First-principles data

In the lab, Co2Sn (P63/mmc) shows a saturation moment per atom of 0.2667 μB (polycrystal, 10 K, magnetometry). With DFT-r2SCAN, we obtain for Co$_{2}$Sn intermetallic (Cmcm, orthorhombic) (remark: the magnetic order is undecided) a maximum on-site magnetic moment of 1.75 Bohr magnetons, a saturation magnetic polarisation J$_{s}$ of 0.75 T and an abs((N_↑ − N_↓)/(N_↑ + N_↓)) at E$_{F}$ of 61 %.